Calculated properties

Ga2S2Se (P-3m1, no. 164) by r2SCAN meta-GGA → density of states N(E) averaged over approximately EF ± 0.2 eV 0.288 states/eV per atom
Ni (Fm-3m) by DFT (PBEsol) → density of states N(E) averaged over approximately EF ± 0.2 eV 1.630 states/eV per atom, Fermi velocity averaged over the Fermi surface 2.920 10⁵ m/s, spin polarization around the Fermi energy -79.28 %, largest single-site spin moment (m_max) 0.659 Bohr magnetons, direction-averaged ωp 7.363 eV, ρ × λ (directional average) 3.862 10⁻¹⁶ Ω m² [experiment: ordered moment = 0.6 μB (fcc, for Ni, 0 K, neutron diffraction), plasma energy = 4.88 eV (Drude fit by eye to infrared optical constants); Ni (Fm-3m): product of resistivity and mean free path = 18.3 10⁻¹⁶ Ω m² (film, 295 K, by Fuchs' model, Fuchs-Sondheimer fit of resistivity against thickness)]
SnCdPAs (R3m, no. 160) by PBE+D3(BJ) → shear modulus (VRH average) 20.33 GPa, aggregate Young's modulus Y (VRH) 54.00 GPa, stiffness matrix element C11 89.74 GPa, stiffness matrix element C12 47.23 GPa, stiffness matrix element C13 27.58 GPa, stiffness matrix element C33 89.42 GPa
cubic SrRuO3 (Pm-3m) by WC → net spin moment 0.28 μB/atom [experiment: SrRuO3 (Pnma): saturation moment per atom = 0.32 μB]
TiZrO4 (I-4m2, no. 119), -2.4% uniaxial strain along [110] by DFT-LDA → volume per atom 12.5 Å^3/atom
PtRh (P4/mmm, no. 123), +1.6% biaxial strain in the (110) plane by DFT (PBEsol) → volume per atom 14.4 Å^3/atom
CsCl-type AlNi, -0.8% biaxial strain in the (110) plane by EAM (force field) → lowest zone-center optical phonon frequency (negative if imaginary) 320.8 cm-1
CdS (P63/mmc, no. 194) by r2SCAN+D3(BJ) → theoretical band-gap energy 1.31 eV [experiment: CdS (P63mc): band gap = 2.5 eV]
Mo2S3Te (P3m1), -1.5% biaxial strain in the (0001) plane by vdW-DF2 → orientationally averaged effective hole mass (harmonic average) 1.286 m₀
ZnSn2S2Se (P3m1, no. 156) by PET-OMAD-S (machine-learned potential) (remark: without LO-TO splitting) → ω_max(Γ) 336 cm-1
NbReCo2P2 (Pmn21) by PET-OMat-S (machine-learned potential) → shear modulus (VRH average) 110.8 GPa, aggregate Young's modulus Y (VRH) 288.2 GPa
Ti4Si3Ge (P2/m, no. 10), -0.5% biaxial strain in the (001) plane by DFT (PBE) → volume per atom 15.0 Å^3/atom
Co2PtNi (Cmmm) by DFT (PBE) → volume per atom 12.4 Å^3/atom
ReSSe (P-1, no. 2), +2% biaxial strain in the (001) plane, other dimensions held by DFT-LDA → conduction-band effective mass 0.70 m₀
In2Li2SiGe3O12 (P1, no. 1) by PBE0 → theoretical band-gap energy 5.14 eV
B2 PtTi (Pm-3m, no. 221), at 3 GPa by MEAM (force field) → volume per atom 15.9 Å^3/atom [experiment: PtTi (Pm-3m) at ambient pressure: volume = 16.26 Å³/atom (diffraction)]
GaIn2Sb3 (P3m1, no. 156) by WC → density of states N(E) averaged over approximately EF ± 0.2 eV 0.043 states/eV per atom
BiScSr2O6 (C2/c, no. 15) by DFT (PBEsol) → lowest zone-center optical phonon frequency (negative if imaginary) -87.70 cm-1
1T-HfS2 by DFT-LDA (remark: without LO-TO splitting) → ω_max(Γ) 341 cm-1 [experiment: highest zone-centre phonon = 336 cm⁻¹ (single crystal, Raman scattering)]
GaNiCo2N (P4/mmm, no. 123) by PET-OMat-S (machine-learned potential) (remark: without LO-TO splitting) → ω_max(Γ) 594 cm-1
MnO (R-3m), -2% biaxial strain in the (0001) plane by rigid-ion Morse (force field) → volume per atom 10.7 Å^3/atom [experiment: unstrained MnO (Fm-3m): volume = 10.96 Å³/atom (diffraction)]
Pb3ZrNb2O9 (Pm) by DFT (PBEsol) → density 8.494 g cm⁻³, mean NN distance 2.132 Å, lattice parameter a 5.820 Å, lattice parameter b 4.076 Å, lattice parameter c 9.069 Å, β (conventional cell) 108.7 °
PbKAs (P63/mmc, no. 194) by MS2 → density of states N(E) averaged over approximately EF ± 0.2 eV 0.590 states/eV per atom
SbBN2 (C2/m, no. 12) by HSE06 hybrid DFT → theoretical Eg (direct) 1.436 eV